When the (10-10) surface of ScInN2 [R-3m] (5.6 Å film) is calculated with DFT-PBE (remark: doubtful: it includes the strain energy of another functional's geometry), the E_surf is 2.35 J/m².
We ran rSCAN on a Cl-on-O substitution (Cl_O) (site 1 of 2) in Al₃GaO₆ [R3, No. 146] (1/24 substitution) and found that its theoretical widest band gap in the vicinity of the Fermi level is 4.447 eV and its theoretical gap between the highest occupied and lowest unoccupied levels is 0.000 eV. Experimentally, Al3GaO6 (alloy, R-3c) has a band gap of 7.88 eV (film, XPS energy-loss onset).